Calculated properties

fcc Rh (P = 3 GPa) was studied in DFT (PBEsol), where its volume per atom equals 13 Å³/atom. When Rh (Fm-3m) at ambient pressure is measured, the volume is 13.75 Å³/atom (diffraction).
AuAg3In2 (P-6m2) was studied in PET-OMAD-S (machine-learned potential), where its volume per atom equals 19 Å³/atom.
Pb2SSe (P4/nmm) (+0.75% biaxial strain in the (001) plane) was studied in DFT (r2SCAN), where its volume per atom equals 28 Å³/atom.
Within r2SCAN+D3(BJ), BAl3Sb2As2 (Amm2) is found to have a volume per atom of 23 Å³/atom.
Within PET-OMat-S (machine-learned potential), PbBiFeTiO6 (Imm2) (ε_biax = +2% in the (001) plane) is found to have a volume per atom of 14 Å³/atom.
Within PET-MAD-S 1.6 (machine-learned potential), NbW2MoSi8 (P2/m) (+1.5% biaxial strain in the (010) plane) is found to have a volume per atom of 14 Å³/atom.
Al2NP (R3m) was studied in DFT (PBE), where its volume per atom equals 15 Å³/atom.
PtNi2Cu4 (R3m) (+1% [0001] uniaxial strain) was studied in PET-OMat-S (machine-learned potential), where its volume per atom equals 12 Å³/atom.
ordered Ta0.5Nb0.5P (Imm2) (ε_biax = +1% in the (010) plane) was studied in DFT (r2SCAN), where its volume per atom equals 16 Å³/atom.
MgNiTi2O6 (R3) (P = 5 GPa) was studied in PET-OMat-S (machine-learned potential), where its volume per atom equals 10 Å³/atom.
LiAg3Cl2Br2 (P4mm) was studied in PET-OMAD-S (machine-learned potential), where its volume per atom equals 21 Å³/atom.
Within SCAN, antiperovskite Mn3AlN (remark: doubtful) is found to have a volume per atom of 12 Å³/atom.
ZrPtSe4 (P-3m1) was studied in GFN1-xTB (tight binding) (remark: doubtful: it relaxed to a cell whose proportions differ from the given one's by over 8%), where its volume per atom equals 21 Å³/atom.
Within SevenNet-l3i5 (machine-learned potential), BiRuFe2O6 (R3) is found to have a volume per atom of 12 Å³/atom.
Within PBE+U, Li3Cr3CoO8 (C2/m) is found to have a volume per atom of 10 Å³/atom.
ordered Hf0.25Zr0.75O2 (P-4m2) (ε_biax = -3% in the (001) plane) was studied in PET-OMAD-S (machine-learned potential), where its volume per atom equals 11 Å³/atom.
Within MACE-MPA-0 (machine-learned potential), InGaAl2O6 (Cm) (-1.5% biaxial strain in the (010) plane) is found to have a volume per atom of 11 Å³/atom.
Within MACE-MPA-0 (machine-learned potential), ordered ZnS0.6Se0.2Te0.2 (R3m) (ε_biax = -2.4% in the (0001) plane) is found to have a volume per atom of 22 Å³/atom.
ordered Mg0.8Zn0.2O (I4/mmm) was studied in DFT (PBE), where its volume per atom equals 10 Å³/atom.
delta-VN was studied in DFT (r2SCAN), where its volume per atom equals 9 Å³/atom. Measurements on it find a volume of 8.79 Å³/atom (diffraction).
L10 NiCu (ε_biax = +4.5% in the (100) plane) was studied in DFT (r2SCAN), where its volume per atom equals 12 Å³/atom.
Tl2InGaSe4 (I-42m) (+3% uniaxial strain along [001]) was studied in SevenNet-0 (machine-learned potential), where its volume per atom equals 29 Å³/atom.
Within rev-vdW-DF2, LiI (I4/mmm) is found to have a volume per atom of 32 Å³/atom. In the lab, LiI (Fm-3m) shows a volume of 27.00 Å³/atom (diffraction).
Within DFT (PBEsol), GeSc2Se2Te2 (Imm2) is found to have a volume per atom of 25 Å³/atom.